First-principles data

Within PBEsol, Fe3S4 in Fd-3m (remark: doubtful) is found to have a V/N of 14.1 Å^3/atom. In the lab, Fe3S4 (R-3m) shows a volume of 17.13 Å³/atom (diffraction).

Mo2Ti3Mn in R-3m was studied in HSE06, where its V/N equals 15.1 Å^3/atom.

Within revPBE0, K2PdS2 in Cmc21 is found to have a V/N of 25.9 Å^3/atom.

Within r²SCAN, HfNb2WN4 in Pmm2 is found to have a V/N of 10.7 Å^3/atom.